Simulation summary

YRuSi(1 0 0) slab in P4/nmm, tetragonal, 10.4 Å film; HISS (remark: doubtful: it includes the strain energy of another functional's geometry); surface energy 1.97 J/m²
Hf$_{2}$CSb in R-3m, rhombohedral, N$_{C}$, 1 in 7; DFT-PBEsol; density of states within about 0.4 eV of the Fermi level 0.565 states/eV per atom
Sr$_{4}$Pt$_{2}$Cu$_{6}$PbAs$_{7}$ in Cm, monoclinic, far pair; hybrid DFT (HSE06); density of states within about 0.4 eV of the Fermi level 0.295 states/eV per atom
In$_{2}$Ga$_{2}$P$_{3}$Sb in P3m1, trigonal, Ge$_{P}$ (site 1 of 3), 1 in 12; hybrid DFT (HSE06); calculated gap between filled and empty levels 0.000 eV
zirconium germanate in P2$_{1}$/c, monoclinic; rigid-ion Morse (force field); volume 11.0 Å³ per atom [lab value: ZrGeO4 (I41/a): volume = 10.41 Å³/atom (diffraction)]
SrAs2Se2S2 in P1; DFT (r2SCAN); density 3.858 g/cm³; mean distance to the nearest neighbour 2.395 Å; lattice constant a 5.713 Å; lattice constant b 6.072 Å; lattice constant c 6.242 Å; mean distance from S to its nearest neighbour 2.245 Å
low-cristobalite aluminum phosphate; DFT-PBEsol; calculated widest gap near the Fermi level 5.537 eV; calculated gap between filled and empty levels 5.537 eV [lab value: AlPO4 (phase not stated): optical gap = 8.1 eV]
HfCo$_{4}$Ag in F-43m, cubic, Pb$_{Ag}$, 1 in 4; hybrid DFT (HSE06); density of states within about 0.4 eV of the Fermi level 0.391 states/eV per atom; spin polarisation near the Fermi level -20.23 %; net spin moment of the cell 28.77 μB; largest spin moment on one atom 2.083 μB